KZn4PO3 in P-6m2, No. 187 / GGA-PBE / me*: 0.06 mₑ
L10 PtZn / MS2 / near-Fermi-level density of states (DOS, window half-width ≈ 0.2 eV): 0.226 states/eV per atom / average Fermi velocity: 11.41 10⁵ m/s
W2CoNi in Pmmm, No. 47 / SevenNet-l3i5 (machine-learned potential) / atomic volume: 13 Å³/atom
ZrGeO4 in I41/a, +2.25% uniaxial strain along [001] / GGA-PBEsol / unit cell dimension a: 4.844 angstrom / unit-cell edge length c: 10.77 angstrom / mass per unit volume: 5.988 g cm⁻³ / mean distance to the closest neighbouring atom: 1.839 angstrom / shortest O nearest-neighbour distance: 1.781 angstrom / first-shell O bond distance (max.): 1.781 angstrom [experiment: unstrained ZrGeO4 (I41/a): a = 4.866, c = 10.55 Å]
Mg2CdZnO4 in Pm, No. 6, +0.8% isotropic strain within the (001) plane / MACE-MPA-0 (machine-learned potential) / strain energy: 0.748 meV/atom / direction-averaged in-plane stress σip (positive for tension): 1.124 GPa
MnP-type iron monophosphide in Pnma, No. 62 / DFT-LDA / largest on-site spin moment: 0.628 μB [experiment: ordered moment 0.46 μB (for Fe, 4.2 K, Fe I site)]
low cristobalite (silica) / PET-OMat-S (machine-learned potential) / atomic volume: 15 Å³/atom [experiment: volume 14.40 Å³/atom (338 K, diffraction)]
ordered Sn1.5Si0.5C in P3m1, No. 156 / DFT-LDA / atomic volume: 18 Å³/atom
CaHg2Sb2 in I4/mmm, No. 139 / PET-MAD-S 1.6 (machine-learned potential) (remark: doubtful: it relaxed to a cell whose proportions differ from the given one's by over 8%) / atomic volume: 30 Å³/atom
Hf3SiO8 in C2/m, No. 12, +2% isotropic strain within the (010) plane / MACE-MPA-0 (machine-learned potential) / atomic volume: 12 Å³/atom
MgZn3Se2Te2 in P3m1, No. 156, +1.6% isotropic strain within the (0001) plane / GGA-PBEsol / atomic volume: 27 Å³/atom
YNMO in P-6m2, No. 187 / MACE-MPA-0 (machine-learned potential) / VRH shear modulus G: 56.16 GPa / Young's modulus (Voigt–Reuss–Hill average): 148.6 GPa / elastic stiffness c11: 193.0 GPa / elastic stiffness c12: 103.0 GPa / elastic stiffness c13: 116.0 GPa / elastic stiffness c33: 211.1 GPa
LaRuCo2Ga6 in Cmcm / GGA-PBE / unit cell dimension a: 7.076 angstrom / unit cell dimension b: 24.34 angstrom / unit-cell edge length c: 4.159 angstrom
rutile tin dioxide in P4_2/mnm, No. 136, -2.4% isotropic strain within the (110) plane / GGA-PBE / lowest zone-center optical phonon frequency (negative if imaginary): 72.40 cm⁻¹
Mg2AsI in R3m, No. 160, under biaxial strain of +3% in the (0001) plane, other dimensions fixed / GGA-PBEsol (remark: without LO-TO splitting) / highest-frequency Γ mode without LO–TO splitting: 335 cm⁻¹
Ba3ZrTi2O9 in Pmm2, No. 25 / HSEsol / calculated band gap Eg: 3.6 eV
AgBiO2 in P4mm / GGA-PBE / atomic volume: 17 Å³/atom
Rb4PdPtC4 in C2/m, +4.5% shear strain between [010] and [100] / GGA-PBEsol / me*: 0.35 mₑ
ScB2N3 in Fmm2 / rev-vdW-DF2 / mass per unit volume: 2.553 g cm⁻³ / mean distance to the closest neighbouring atom: 1.546 angstrom / unit cell dimension a: 2.680 angstrom / unit cell dimension b: 6.783 angstrom / unit-cell edge length c: 15.54 angstrom / Sc-site bond length averaged over the 3 nearest neighbours: 1.979 angstrom
FeCoB2 in Pmn21 / r²SCAN / near-Fermi-level density of states (DOS, window half-width ≈ 0.2 eV): 0.446 states/eV per atom / spin polarisation near the Fermi level: -50.37 % / largest on-site spin moment: 1.865 μB
Sb2B3N5 in R3m, No. 160 / GGA-PBEsol / mass per unit volume: 6.082 g cm⁻³ / mean distance to the closest neighbouring atom: 1.723 angstrom / unit cell dimension a: 2.838 angstrom / unit-cell edge length c: 40.62 angstrom / Sb-site bond length averaged over the 4 nearest neighbours: 2.188 angstrom
W2MoReS8 in Pmm2, No. 25 / optB86b-vdW / calculated band gap Eg: 0.0 eV
V2HfTa2C5 in Immm / GGA-PBE (remark: doubtful: the k-mesh, or the interpolation on it, may be too coarse) / near-Fermi-level density of states (DOS, window half-width ≈ 0.2 eV): 0.374 states/eV per atom
α-gallium(III) oxide in R-3c, No. 167 / GGA-PBEsol / atomic volume: 10 Å³/atom [experiment: Ga2O3 (C2/m): volume 10.44 Å³/atom (273 K, diffraction)]